Computed values

NbW2Mo8 (C2/m, No. 12) by OFR2 -> DOS near E_F (about ±0.4 eV) 0.560 states/eV per atom
Mg3SnSi2O8 (C2/m, No. 12), -1% biaxial strain in the (100) plane by PBEsol -> calculated energy band gap 2.25 eV
SeO3 (Cmcm, No. 63), at 1 GPa by r²SCAN -> electron band mass 0.66 m₀
PtPd6Cd (P4/mmm, No. 123) by PBEsol -> calculated energy band gap 0.00 eV
Mg5SSeTe3 (R3m, No. 160) by PBEsol -> calculated energy band gap 1.58 eV
Mo6Co7 (R-3m), +2.4% uniaxial strain along [0001] by EAM (force field) -> cell volume per atom 13.8 Å^3/atom [experiment: unstrained Mo6Co7 (R-3m): volume = 12.90 Å³/atom (diffraction)]
ScAlO3 perovskite (Pnma, No. 62) by r²SCAN -> ΔE_f -3.62 eV/atom
TiAgNiGa (F-43m) by PBEsol -> bulk elastic modulus 154 GPa
Ni3S (C2/m, No. 12), +5.4% shear strain between [010] and [100] by PBEsol -> DOS near E_F (about ±0.2 eV) 0.946 states/eV per atom, total energy per atom referenced to zero strain 7.197 meV atom⁻¹, shear stress 3.709 GPa
Pd9Ni2Au (P4/mmm, No. 123) by r²SCAN -> magnetic moment 0.39 μB per atom
Ru2GeSi (P2_1, No. 4) by LAK (remark: doubtful: the gap is so narrow that the bands may be inverted) -> direction-averaged hole mass m_h (harmonic mean) 1.310 m₀
HfPtCuIn (F-43m) by RPA@r2SCAN -> ΔE_f -0.60 eV/atom
CuPS3 (P-1) by PBEsol -> ΔE_f -0.11 eV/atom
AlO (Imm2, No. 44), on the lattice of GaO by r²SCAN -> isotropic aggregate V_S 4.642 km s⁻¹, Debye temperature (elastic) 618.2 K
Cr2FeGaN (P4/mmm), +1.2% biaxial strain in the (001) plane by PBEsol -> ε_⊥ (normal to the (001) plane) -0.675 %
Pb2CaB6O12 (R-3, No. 148), -2.25% biaxial strain in the (0001) plane, other dimensions held by r2SCAN+rVV10 -> mean nearest-neighbour distance 1.505 angstrom, minimum distance from B to its nearest neighbors 1.325 angstrom, distance from boron to the furthest atom in its first coordination sphere 1.395 angstrom
Na2InGaSe4 (I-4, No. 82) by PET-OMAD-S+D3(BJ) (machine-learned potential) (remark: doubtful: it relaxed to a cell whose proportions differ from the given one's by over 8%) -> lowest ω_opt(Γ) (< 0 if imaginary) 66.47 cm⁻¹
Hf2SiNi4Ge4 (Immm, No. 71) by r²SCAN -> density 9.305 g/cm3, mean nearest-neighbour distance 2.475 angstrom, cell parameter a 3.874 angstrom, cell parameter along the b axis 6.593 angstrom, cell parameter along the c axis 12.72 angstrom, average Si-site bond length (6 nearest neighbors) 2.709 angstrom
MgSc2N (P6_3/mmc, No. 194), +1.5% biaxial strain in the (0001) plane by r²SCAN -> calculated energy band gap 0.00 eV
C18H14N2O2Te2 (P2_1/c, No. 14) by optB88-vdW (remark: doubtful: it includes the strain energy of another functional's geometry) -> ΔE_f -0.04 eV/atom
CsCdCO3H (P-6m2, No. 187) by r²SCAN (remark: doubtful) -> direction-averaged hole mass m_h (harmonic mean) 3.751 m₀
YGaAl2N4 (C2/m, No. 12), on the lattice of InGaAl2N4 by HSE06 -> calculated energy band gap 3.01 eV
alpha-PbO2-type SnO2, -1.5% biaxial strain in the (100) plane by optB88-vdW (remark: doubtful) -> direction-averaged hole mass m_h (harmonic mean) 1.420 m₀
Ti5RuFe4 (P4/mmm, No. 123) by LDA -> DOS near E_F (about ±0.2 eV) 0.371 states/eV per atom